Simulation summary

## Hf8ZnCd3Ca4O24 (Pmc21)
r²SCAN results
compression modulus: 178 GPa

## LuScN2 (R-3m)
r²SCAN results
heat of formation: -2.1 eV/atom

## PtYSb (F-43m)
r2SCAN+rVV10 results
heat of formation: -1.3 eV/atom

## TaNbAuC (R-3m)
r²SCAN results
modulus of elasticity in shear: 81 GPa
Young's modulus (Y): 215 GPa

## SiTe2 (I213), interstitial H
the study of a defect in HSE06 (with r2SCAN+rVV10's lattice and size correction) results
EC − ED (HSE06): 1.16 eV
HSE06 defect acceptor level above the VBM: 1.00 eV
deepest defect level from the nearest band edge (HSE06): 1.00 eV
HSE06 formation energy of H_i⁺ at the VBM (H2 gas reference): 0.83 eV

## TlIn2GaO8H4 (P21)
HSE06+D3 results
volume: 10 A^3/atom

## RuPdSbTe3 (P21), (001) facet, slab: large
r²SCAN results
OH adsorption energy (r2SCAN): 0.62 eV
OOH adsorption energy (r2SCAN): 3.69 eV
OH adsorption energy minus OOH adsorption energy with the r2SCAN meta-GGA functional: -3.07 eV

## Al9Mg7Ba3CsN16 (P1)
HSE06 results
computed E_gap: 3.5 eV

## Ta5Se2 (I4/mmm)
r2SCAN+D4 results
volume: 19 A^3/atom

## Lu2O2(CO3) (C2/c)
r²SCAN results
modulus of elasticity in shear: 72 GPa
Young's modulus (Y): 186 GPa

## Al2BaLi2O2N2 (P4/m)
r²SCAN results
computed direct gap Eg^dir: 1.46 eV

## LaBO3 (R-3c)
r²SCAN results
volume: 14 A^3/atom
experiment: LaBO3 (Pnma): volume = 12.52 Å³/atom (diffraction)

## Be2HgSe3 (Cc)
r2SCAN+rVV10 results
ionisation energy of a hydrogen-like donor: 24.5 meV
effective donor Bohr radius aD: 25.7 Å
effective static dielectric constant seen by a point charge: 11.5

## Hf19C16As4 (P-3m1)
r2SCAN+rVV10 results
volume: 14 A^3/atom

## MnGe (P63/mmc), (20-21) facet
r²SCAN results
surface energy: 1.4 J m-2

## InLiTe2 (Pna21)
r²SCAN results
net spin moment: 0.0 Bohr magnetons per atom

## Sn2CaTe3 (P-3m1)
r²SCAN results
heat of formation: -0.8 eV/atom

## Ni2Gd2O7 (Fd-3m)
r²SCAN results
remark: the magnetic order is undecided
net spin moment: 0.0 Bohr magnetons per atom

## Nb6Sr7O21 (R-3)
r²SCAN results
compression modulus: 144 GPa

## Ti2SbTe2 (P63/mmc)
r2SCAN+rVV10 results
largest site-resolved magnetic moment: 0.32 μ_B
magnetization: 0.00 T
magnitude of the spin polarisation P at the Fermi energy: 0.00 %
energy change from FM to the most stable non-FM ordering: -5 meV per magnetic atom

## Au2NbTi2 (I4/mmm), (001) facet
r2SCAN+rVV10 results
work function: 4.6 eV

## AuMoTa (C2/m)
r²SCAN results
modulus of elasticity in shear: 48 GPa
Young's modulus (Y): 134 GPa

## TiHgO3 (P21/c)
r²SCAN results
compression modulus: 44 GPa

## RhNi3Te8 (R-3)
r²SCAN results
remark: the magnetic order is undecided
net spin moment: 0.1 Bohr magnetons per atom